Simulation summary

DFT (PBEsol) run on orthorhombic SnGe4Si (#44), (001) plane strained biaxially by -2% finished: half-trace of the in-plane stress tensor (compression negative) = -2.451 GPa
DFT (PBE) run on anatase TiO2, (001) plane strained biaxially by -2% finished: theoretical energy gap = 2.3 eV; vs lab value: unstrained TiO2 (I41/amd): band gap 3.4 eV
PW91 run on cubic PtCu (#221) finished: volume = 14 Å3/atom
SevenNet-0 (machine-learned potential) run on monoclinic MgCd4Zn3O8 (#6) finished: volume = 15 Å3/atom
GW (G₀W₀@PBE) run on cubic KTaO3 (#221), [110] axis strained uniaxially by +1.5% finished: theoretical minimum direct band gap = 4.008 eV; vs lab value: unstrained KTaO3 (Pm-3m): smallest direct gap 4.35 eV (single crystal, spectroscopic ellipsometry)
DFT (PBEsol) run on rhombohedral RbYS2 (#166) (remark: without LO-TO splitting) finished: ω_max(Γ) = 269 1/cm
SevenNet-l3i5 (machine-learned potential) run on hexagonal WMo2N3 (#187), [0001] axis strained uniaxially by -1% finished: volume = 10 Å3/atom
PET-OMAD-S (machine-learned potential) run on cubic PbMoO3, at a pressure of 4 GPa finished: frequency of the lowest Γ-point optical mode (negative values denote imaginary frequencies) = 49.34 1/cm